First-principles data

Crystal & Symmetry & Method & Remark & Result & experiment \\
\hline
AlB2-type ScB2 & P6/mmm & DFT (PBEsol) & doubtful: two programs disagree under PBEsol & phonon-limited electrical resistivity ρ$_{c}$ at 300 K 8.372 uOhm cm & resistivity 15 μΩ cm (295 K) \\
ordered Ba$_{0.5}$Ca$_{0.5}$MoN & P$\bar{4}$m2 & r2SCAN meta-GGA & doubtful & phonon-limited electrical resistivity ρ$_{c}$ at 300 K 63.40 uOhm cm & - \\
TaHfCN & R3m & r2SCAN meta-GGA & - & phonon-limited electrical resistivity ρ$_{c}$ at 300 K 35.74 uOhm cm; λ 0.841; 300 K electron mean free path 3.872 nm & - \\
NbW$_{4}$MoC$_{6}$ & P$\bar{6}$m2 & DFT (PBEsol) & doubtful & phonon-limited electrical resistivity ρ$_{c}$ at 300 K 100.1 uOhm cm & - \\